Formula, Symmetry, Case, Functional, Remark, Result, experimental value
orthorhombic Sn2Si3C2Ge3, Imm2, -, GGA-PBE, -, atomic volume 18.8 Å³/atom, -
trigonal InGaAl2P4, P3m1, under biaxial strain of +3% in the (0001) plane, GFN1-xTB (tight binding), -, ΔE vs. the undeformed cell 17.06 meV/atom; average in-plane stress (tensile positive) 3.799 GPa, -
trigonal molybdenum sulfide selenide (MoSeS), P-3m1, "biaxially strained by +1.6% in the (0001) plane, cell otherwise fixed", PET-OMat-S+D3(BJ) (machine-learned potential), -, ΔE vs. the undeformed cell 7.285 meV/atom; average in-plane stress (tensile positive) 3.768 GPa, -
trigonal Pt2NiCu3, P-3m1, under biaxial strain of -1% in the (0001) plane, EAM (force field), -, ΔE vs. the undeformed cell 2.154 meV/atom; average in-plane stress (tensile positive) -2.846 GPa, -
beta-GaSe, P63/mmc, -, optB86b-vdW, doubtful: it includes the strain energy of another functional's geometry, E_form -0.57 eV/atom, "GaSe (phase not stated): formation enthalpy = -38 kcal/mol, or -0.824 eV/atom (298 K)"
tetragonal Zn5S4Se, I-4m2, -, r²SCAN, -, conduction-band effective mass 0.18 mₑ, -
rock-salt tin telluride, -, -, AM05, -, shear modulus (VRH average) 29.90 GPa; VRH-averaged elastic modulus E 73.54 GPa; c11 131.9 GPa; c12 2.09 GPa; c44 16.73 GPa; ν (Hill average) 0.230, "shear modulus = 19.7 GPa (ultrasonic pulse echo), Young's modulus = 51.2 GPa (ultrasonic pulse echo), C11 = 112.5 GPa (298 K), C12 = 7.5 GPa (298 K), C44 = 9.69 GPa (298 K), Poisson's ratio = 0.267 (isotropic average of measured elastic constants)"
FePdCo2, I4/mmm, on the lattice of FePdPt2, GGA-PBEsol, -, mean nearest-neighbor separation 2.713 Å; mean distance d_avg of the 12 nearest atoms from the Co site 2.716 Å, -
monoclinic TiIr3Si3Ge, Pm, -, TPSS, -, electronic DOS in a window of about ±0.2 eV centered on the Fermi energy 0.477 states/eV per atom, -
orthorhombic CoPtPAs, Pmm2, -, MACE-MPA-0 (machine-learned potential), -, atomic volume 15.1 Å³/atom, -
trigonal Au3Ag2Cu2Al2, P3m1, -, WC, -, electronic DOS in a window of about ±0.2 eV centered on the Fermi energy 0.280 states/eV per atom, -
low quartz (silica), -, +1% strain applied along the [11-20] axis, non-SCC DFTB (tight binding), -, atomic volume 12.4 Å³/atom, "unstrained SiO2 (P3221): volume = 12.58 Å³/atom (298 K, diffraction)"